r2SCAN predicts that hcp silver (space group P63/mmc) (started as hcp) has a volume of 17.3 Å³/atom. Experiment gives Ag (P63/mmc) a volume of 17.81 Å³/atom (diffraction). PBE gives Au10InBi (space group C2) a density of states within about 0.4 eV of the Fermi level of 0.297 states/eV per atom. PBE+D3 gives Mg3 O7 Zn4 (space group R3m) (R3m order with 43% unlike pairs) a volume of 12.2 Å³/atom. GW (G0W0@PBEsol) gives Li2 Nb1 O6 Ta1 (space group Amm2) a calculated band gap of 5.68 eV. revPBE predicts that H4 Li1 V1 (space group I41md) (remark: not the ground state) has a magnetic moment of 0.33 μB/atom. PBEsol predicts that Al2 Ga1 In2 P5 (space group Cm) (+0.75% biaxial strain in the (100) plane) has a hole mass (harmonic mean over directions) of 0.250 m_e, an energy relative to the unstrained cell of 1.122 meV/atom and a mean in-plane stress, positive in tension of 1.111 GPa. PBE predicts that Al8 Ho1 Mn4 (space group I4/mmm) has a volume of 15.0 Å³/atom. PET-MAD-S 1.6 (machine-learned potential) predicts that a 2D sheet of arsenic triselenide (As2Se3) (+0.8% uniaxial strain along a shortest lattice vector) (remark: doubtful: it relaxed to a cell whose proportions differ from the given one's by over 8%) has an energy relative to the unstrained cell of 0.073 meV/atom and a uniaxial stress, positive in tension of 0.054 N/m. GW (G0W0@PBE) gives orthorhombic sodium hydroxide a calculated band gap of 5.66 eV. PBEsol gives I1 P1 Zn2 (space group R-3m) a formation energy of -0.18 eV/atom. PBEsol gives vacancy-ordered double perovskite cesium hexachlorotitanate (at 4.5 GPa) a lattice constant a of 9.539 Å, a density of 4.028 g/cm³, a mean distance to the nearest neighbour of 2.554 Å, a shortest distance from Cl to its first shell of neighbours of 2.320 Å, a longest distance from Cl to its first shell of neighbours of 2.320 Å and a change in volume of -17.66 %. Measurements on Cs2TiCl6 (Fm-3m) at ambient pressure find a = 10.235 Å (powder X-ray diffraction) and a density of 3.28 g/cm³ (298 K). PBE predicts that As3 Cl3 Sr2 Zr2 (space group Amm2) has a formation energy of -1.34 eV/atom. PET-OMat-S (machine-learned potential) gives Ge2 Se1 Sn2 Te3 (space group Cm) a volume of 29.7 Å³/atom. MACE-MPA-0+D3(BJ) (machine-learned potential) gives Ge1 O6 Sn1 Zn2 (space group R3) an elastic constant C44 of 28.93 GPa, a Poisson's ratio (Hill average) of 0.361, a longitudinal speed of sound in a polycrystal of 5.982 km/s, a transverse speed of sound in a polycrystal of 2.788 km/s and an elastic Debye temperature of 421.7 K. PBE gives Co3 Fe1 Ni4 (space group P2/m) a formation energy of -0.01 eV/atom. SevenNet-l3i5 (machine-learned potential) predicts that Sc2InN3 (space group Immm) (-1.2% uniaxial strain along [100]) has an energy relative to the unstrained cell of 1.606 meV/atom and a uniaxial stress, positive in tension of -3.565 GPa. SevenNet-l3i5 (machine-learned potential) gives Nb3ZrO8 (space group Cmmm) (+3.6% biaxial strain in the (010) plane) a volume of 11.4 Å³/atom. PET-OMAD-S (machine-learned potential) predicts that O6 Si1 Sn1 Zn2 (space group R3) (+0.8% biaxial strain in the (0001) plane) has an energy relative to the unstrained cell of 1.719 meV/atom and a mean in-plane stress, positive in tension of 3.364 GPa. PBE+U predicts that Ba2 O9 Sr1 Ti3 (space group Cmmm) (at 12 GPa) (remark: doubtful) has a hole mass (harmonic mean over directions) of 1.068 m_e. PBE predicts that TiVCo2Si2 (space group Pmn21) has a calculated band gap of 0.00 eV. r2SCAN predicts that Cu3AsS4 (space group Pmn21) (+1.6% biaxial strain in the (001) plane) has a longest distance from S to its first shell of neighbours of 2.332 Å and a strain normal to the (001) plane of -0.817 %. HSE06@PBE predicts that antiperovskite lithium oxychloride has a calculated smallest direct gap of 6.494 eV. PBEsol predicts that Ga1 N4 Sc3 (space group C2/m) (on the lattice of Sc3InN4) has a hole mass (harmonic mean over directions) of 0.446 m_e. PBE predicts that Al2 As1 Ga2 P3 (space group Pm) (at 1 GPa) has a calculated smallest direct gap of 1.408 eV. PBE+D3(BJ) predicts that Mo1 S1 Se1 (space group P-6m2) has a lowest optical phonon at the zone centre (negative if imaginary) of 33.41 cm⁻¹. PBEsol gives B4 Mg1 Ti1 (space group Pmmm) (on the lattice of MgScB4) a density of states within about 0.2 eV of the Fermi level of 0.325 states/eV per atom. r2SCAN gives NaAg2PS4 (space group P-42c) (remark: doubtful: it includes the strain energy of another functional's geometry) an energy relative to the I-42m order of 52.14 meV/atom. PW91 predicts that hexagonal diamond silicon (+0.5% uniaxial strain along [1-100]) has a calculated band gap of 0.42 eV. Measurements on unstrained Si (4H, P63/mmc) find an optical gap of 1.2 eV (single crystal). MACE-MPA-0 (machine-learned potential) gives Ag3 Nb1 S4 (space group P-43m) a lowest optical phonon at the zone centre (negative if imaginary) of 42.00 cm⁻¹. PBEsol gives novgorodovaite (CaCH2O3Cl) (remark: doubtful) a hole mass (harmonic mean over directions) of 2.790 m_e. PBEsol predicts that Hf1 O6 Pb2 Sn1 (space group P4/mmm) has a hole mass (harmonic mean over directions) of 1.661 m_e. r2SCAN predicts that Ba2 O6 Sn1 Ti1 (space group Amm2) (+1% uniaxial strain along [001]) has a calculated smallest direct gap of 3.263 eV.